Calculated properties

WMnBa2O6 (I4/mmm, #139)
functional: PBEsol
remark: not the ground state
atomic volume: 13 Å3/atom

Y5Ti3N8 (R-3m), C2/m order with 50% unlike pairs
functional: r²SCAN
atomic volume: 12 Å3/atom

W3TiSi2C6 (P3m1, #156)
functional: PBEsol
atomic volume: 12 Å3/atom

FeSi2 (P4/mmm, #123)
functional: MACE-MPA-0 (machine-learned potential)
atomic volume: 13 Å3/atom
lab value: volume 12.88 Å³/atom (diffraction)

WFeO4 (P-1, #2)
functional: r²SCAN
atomic volume: 11 Å3/atom
lab value: WFeO4 (P2/c): volume 11.26 Å³/atom (diffraction)

HfBa2O4 (I4/mmm, #139), under 15 GPa pressure
functional: HSE06
atomic volume: 15 Å3/atom

Pd3MnTi4 (P4/mmm, #123)
functional: r²SCAN
atomic volume: 15 Å3/atom

InAuGeS4 (I-4, #82)
functional: PBEsol
atomic volume: 23 Å3/atom